| Crystal | Space group | Case | Theory | Remark | Result | observed |
|---|---|---|---|---|---|---|
| InS | P63/mmc | P = 4 GPa | TASK | - | electron effective mass 0.22 electron masses | InS (orthorhombic, Pnnm) at ambient pressure: electron mass = 0.4 m_e |
| YGaH6 | Fm-3m | - | SevenNet-0 (machine-learned potential) | - | longitudinal speed of sound in a polycrystal 4.523 km/s; transverse speed of sound in a polycrystal 2.599 km/s; elastic Debye temperature 358.2 K | - |
| Sc3CoIn2 | P4/mmm | - | MACE-MPA-0 (machine-learned potential) | without LO-TO splitting | highest zone-center phonon 232 cm⁻¹ | - |
| SiSe2 | P21/c | -3% [010] uniaxial strain | HSE06 hybrid DFT | - | lattice constant a 7.957 Å; lattice constant b 7.763 Å; lattice constant c 16.07 Å; density 3.810 g/cm³; mean distance to the nearest neighbour 2.281 Å; shortest distance from Se to its first shell of neighbours 2.275 Å | unstrained SiSe2 (Ibam): density = 3.65 g/cm³ |
| CaZnGe | P63/mmc | - | r2SCAN meta-GGA | - | density of states within about 0.2 eV of the Fermi level 0.189 states/eV per atom | - |
| Hg3Cd5S7Se | P3m1 | - | AM05 | - | hole mass (harmonic mean over directions) 0.195 m_e | - |
| CsSnI2Br | Pmmm | - | HSE06@PBE | - | computed smallest direct gap 2.188 eV | CsSnI2Br (alloy, Pm-3m): band gap = 1.37 eV (film, optical absorption onset) |
| Cu3P | Pm-3m | - | AFQMC | - | cohesive energy 3.330 eV/atom | - |
| Hg2ZnSb2 | P3m1 | +0.5% biaxial strain parallel to (0001) | DFT (PBEsol) | - | volume 25 Å³ per atom | - |
| Cd2Mg5S7 | R3m | - | DFT (PBEsol) | - | electron effective mass 0.24 electron masses | - |
| Ca2CoPt3 | R-3m | - | HSE06 hybrid DFT | not the ground state | formation energy -0.9 eV per atom | - |
| Hf6GeAs2 | P-6 | - | HSE06 hybrid DFT | - | computed band gap 0.0 eV | - |
| Mg3TaAu4 | P4/mmm | - | HSE06 hybrid DFT | - | density of states within about 0.2 eV of the Fermi level 0.348 states/eV per atom | - |
| La2Ni4InSi3 | P-4m2 | -4.5% [100] uniaxial strain | r2SCAN meta-GGA | - | density of states within about 0.2 eV of the Fermi level 0.661 states/eV per atom; energy relative to the unstrained cell 13.49 meV/atom; uniaxial stress, positive in tension -5.537 GPa | - |
| Ta2W3Al2 | R-3m | - | r2SCAN meta-GGA | - | volume 16 Å³ per atom | - |
| L12 TaCo3 | Pm-3m | +1.5% [111] uniaxial strain | vdW-DF2 | - | density of states within about 0.2 eV of the Fermi level 0.933 states/eV per atom; mean Fermi velocity 2.612 10⁵ m/s | - |